[DFT-PBEsol] Br3 Rb1 V1, (101̄0)-cut slab, ~13 Å thick, outermost Rb replaced by Cs: VBM depth below vacuum = 2.46 eV
[AM05] LaTiO3 in C2/m, (001) surface, 11.7 Å film: VBM depth below vacuum = 1.46 eV
[hybrid DFT (HSE06)] SrZnSi in P63/mmc, (11-20) surface, 8.5 Å film: VBM depth below vacuum = 3.69 eV
[hybrid DFT (HSE06)] (100) Cd5 S3 Se1 Te1 surface in Imm2, 6.4-Å-thick slab: VBM depth below vacuum = 5.76 eV
[DFT (LDA)] RbZnP in P-6m2, (11-20) surface, 6.1 Å film: VBM depth below vacuum = 3.69 eV
[hybrid DFT (HSE06)] KScO2 in P63/mmc, (11-20) surface, 6.4 Å film: VBM depth below vacuum = 4.41 eV
[DFT (r2SCAN)] (010) Al1 As1 Ga1 Sb1 surface in Pmm2, 10.5-Å-thick slab: VBM depth below vacuum = 4.92 eV
[DFT-PBEsol] (101̄0) As3 Ga4 In2 Sb3 surface in P31m, 6.4-Å-thick slab: VBM depth below vacuum = 5.01 eV
[DFT (LDA)] (010) Ba1 Si1 Te3 surface in P1̄, 7.7-Å-thick slab: VBM depth below vacuum = 5.26 eV
[DFT-PBEsol] CaO2 in Pna21, (100) surface, 10.5 Å film: VBM depth below vacuum = 4.16 eV
[DFT (LDA)] (010) Ge3 S1 Se1 Te1 surface in Cm, 4.0-Å-thick slab: VBM depth below vacuum = 5.04 eV
[HISS] vacancy-ordered double perovskite K2TiCl6 in Fm-3m, (111) surface, 16.9 Å film: VBM depth below vacuum = 8.27 eV
[BEEF-vdW] AlVO4 in C2/m, (001) surface, 18.1 Å film: VBM depth below vacuum = 7.35 eV
[DFT-PBEsol] YSbS3 in P21/m, (010) surface, 6.1 Å film: VBM depth below vacuum = 5.56 eV
[TASK] (110) Ba2 Se1 Te1 surface in P4/mmm, 10.1-Å-thick slab: VBM depth below vacuum = 4.36 eV
[DFT-PBEsol] (100) As2 O2 Sr2 Zn3 surface in I4/mmm, 4.1-Å-thick slab: VBM depth below vacuum = 3.27 eV
[WC] (001) Ba4 Bi2 S1 surface in C2/m, 8.4-Å-thick slab: VBM depth below vacuum = 2.39 eV
[PBEsol+D3] (112̄0) In4 N1 P3 surface in P3m1, 6.0-Å-thick slab: VBM depth below vacuum = 5.14 eV
[v2-sregTM] (010) Ag3 Bi1 Cd2 O6 surface in C2/m, 5.1-Å-thick slab: VBM depth below vacuum = 5.11 eV
[DFT-PBEsol] (110) Ge1 O4 Zr1 surface in I4₁/amd, 11.9-Å-thick slab: VBM depth below vacuum = 7.79 eV
[DFT (r2SCAN)] LaCrSe3 in Pnma, (010) surface, 7.9 Å film: VBM depth below vacuum = 4.79 eV
[DFT-PBEsol] (100) La2 O1 Se2 surface in Cmc2₁, 6.2-Å-thick slab: VBM depth below vacuum = 4.39 eV
[DFT (r2SCAN)] (100) Ba1 Cu1 F1 Se1 surface in P4/nmm, 6.2-Å-thick slab: VBM depth below vacuum = 3.09 eV; vs lab value: Ba1 Cu1 F1 Se1 (P4/nmm): ionisation energy 5.17 eV (film, XPS/UPS)
[DFT (LDA)] (110) Be1 Mg1 Se2 surface in I4̄2d, 10.0-Å-thick slab: VBM depth below vacuum = 6.21 eV